DFT results

formula	space group	case	theory	remark	volume [Å³/atom]	expt.
NiPS3	C2/m, no. 12	biaxially strained by -1% in the (001) plane	DFT (LDA)	-	16.7	-
FeCoNi2	F-43m, no. 216	under 3 GPa	EAM (force field)	-	11.1	-
CuGaS2	P6_3/mmc, no. 194	-	DFT-PBE	-	20.1	CuGaS2 (I-42d): volume 18.75 Å³/atom (diffraction)
FeB-type LaSi	Pnma	-	PET-OMat-S (machine-learned potential)	-	25.6	volume 25.16 Å³/atom (diffraction)
HfNI	R-3m	-	PBE+D3(BJ)	-	20.3	-
Si5Ge3Sn2	R3m, no. 160	+2.4% [0001] uniaxial strain	GFN1-xTB (tight binding)	-	24.9	-
Zn2STe	P3m1, no. 156	biaxially strained by -2.25% in the (11-20) plane	PET-OMat-S (machine-learned potential)	-	24.2	-
γ-InSe	-	under 3 GPa	r2SCAN+D3(BJ)	-	27.2	-
K2InGaCl6	Fm-3m	-	DFT-PBEsol	-	28.7	-
ThCr2Si2-type Co2ScSi2	-	-	DFT-PBEsol	-	13.2	-
Sr2Zr2O5Te	I422, no. 97	under 2 GPa	DFT-PBEsol	doubtful	16.4	-
MoSeS	P-3m1, no. 164	biaxially strained by -0.8% in the (0001) plane	rev-vdW-DF2	-	18.9	-
HfCl3	P6_3/mcm, no. 193	under 1 GPa	r2SCAN+D3(BJ)	-	24.2	-
GeSn2N4	I-42d, no. 122	-	r2SCAN+rVV10	-	13.2	-
Tl5Bi3	I4/mcm, no. 140	+1.5% [100] uniaxial strain	CHGNet 0.3.0 (machine-learned potential)	-	33.8	-
NaCu2	Fd-3m	-	MACE-MPA-0 (machine-learned potential)	-	16.1	-
HfZrO4	Pmmn, no. 59	-	MACE-MPA-0+D3(BJ) (machine-learned potential)	-	11.3	-
HfW2CrN2	P4mm, no. 99	-	DFT (LDA)	-	11.5	-
Pb3CdSSe3	R3m	-	DFT-PBEsol	-	26.1	-
hcp Ag	-	-	vdW-DF	-	19.2	volume 17.81 Å³/atom (diffraction)
VAl	P-6m2, no. 187	-	PET-OMat-S (machine-learned potential)	-	14.6	-
HgZn5SeTe5	P3m1, no. 156	-	DFT-PBEsol	-	28.0	-
PbTiN2	R-3m	at 2 GPa	PET-OMat-S (machine-learned potential)	-	13.1	-
Ga2InAlSb4	P3m1, no. 156	-	PBE+D3	-	31.3	-